HfAg2Br6 (No. 148)
functional: r2SCAN+rVV10
V/N: 27.8 Å3/atom

PuHgRbCl6 (No. 163)
functional: r2SCAN+U
V/N: 34.4 Å3/atom

Ag4Y3Ge2Si2 (No. 71)
functional: r2SCAN
V/N: 19.6 Å3/atom

Tl3Tm (No. 221)
functional: r2SCAN
V/N: 25.9 Å3/atom
measured: volume 25.22 Å³/atom (diffraction)